GaNaSeTe in P4/mmm, tetragonal by DFT (PBE) -> calculated density 5.006 g/cc, average nearest-neighbor distance 2.866 Å, a 4.162 Å, length of lattice vector c 5.731 Å, ⟨d⟩ from the Na site to its 6 NNs 2.917 Å
O2SnZn in Pmm2, orthorhombic, pressure: 4 GPa by PBE0@PBE -> theoretical energy gap 2.25 eV
Ca4OP2 in I4/mmm, tetragonal, shear strain of +3.38% between the [001] and [110] directions by DFT (PBEsol) -> theoretical energy gap 1.09 eV
Ga2AlNAs2 in P3m1, -0.75% biaxial strain in the (0001) plane by DFT (PBE) -> out-of-plane strain normal to (0001) 0.383 %
51R-carborundum by PET-MAD-S 1.6 (machine-learned potential) -> average volume per atom 10.4 Å³/atom; vs experimental value: volume 10.34 Å³/atom (51-layer polytype, diffraction)
VMoO5 in I4mm by revPBE -> theoretical energy gap 0.00 eV; vs experimental value: VMoO5 (P4/n): band gap 1.6 eV (photoacoustic spectroscopy)
C2NbSi in P3m1, trigonal by DFT (PBE) -> formation energy per atom 0.03 eV/atom
cadmium diiodide (CdI2) in R-3m, rhombohedral by rVV10 -> GH 8.85 GPa, aggregate Young's modulus Y (VRH) 23.20 GPa, elastic stiffness c11 41.66 GPa, elastic stiffness c12 17.28 GPa, elastic stiffness c13 11.39 GPa; vs experimental value: CdI2 (CdI2 type, P-3m1): shear modulus 8.51 GPa (298 K, Hill average from single-crystal constants, Brillouin scattering)
hexagonal α-dialuminum trisulfide, (0001) biaxial strain, ε = -1% by DFT (PBE) -> minimum optical phonon frequency ω_min at the Γ point (imaginary modes negative) 55.81 cm^-1, ε∞ (isotropic average) 4.963
Cd3Y in Fm-3m, cubic by WC -> density of electronic states g(E) within roughly 0.2 eV on either side of the Fermi level 0.325 states/eV per atom, mean magnitude of the group velocity on the Fermi surface 8.172 10⁵ m/s
ordered GeS0.5Se1.5 in C2, monoclinic by DFT (PBE) -> a 11.10 Å, unit cell dimension b 6.066 Å, length of lattice vector c 5.943 Å, calculated density 4.012 g/cc, average nearest-neighbor distance 2.330 Å, β (conventional cell) 121.0 °
LiSc2Ga2 in P4/mbm, -1.2% biaxial strain in the (100) plane by DFT (PBE) -> density of electronic states g(E) within roughly 0.2 eV on either side of the Fermi level 0.758 states/eV per atom, strain energy Es 2.138 meV per atom, ⟨σ∥⟩ (tension positive) -1.405 GPa
thenardite (disodium sulfate), (001) biaxial strain, ε = +3% by PET-OMAD-S (machine-learned potential) -> average volume per atom 13.4 Å³/atom; vs experimental value: unstrained Na2SO4 (Fddd): volume 12.67 Å³/atom (diffraction)
c-zirconium(IV) oxide by GW (G0W0 from PBE) -> theoretical Eg^dir 5.042 eV; vs experimental value: ZrO2 (monoclinic, P21/c): smallest direct gap 5.3 eV (electron energy loss spectroscopy)
Ga5N2P2As in R3m, -2% uniaxial strain along [0001] by PET-MAD-S 1.6 (machine-learned potential) -> average volume per atom 16.8 Å³/atom
AlF5Mn in Immm, orthorhombic by DFT (LDA) -> largest atomic spin magnetic moment 4.869 Bohr magnetons; vs experimental value: AlF5Mn (phase not stated): ordered moment 4.05 μB (for Mn, 1.2 K)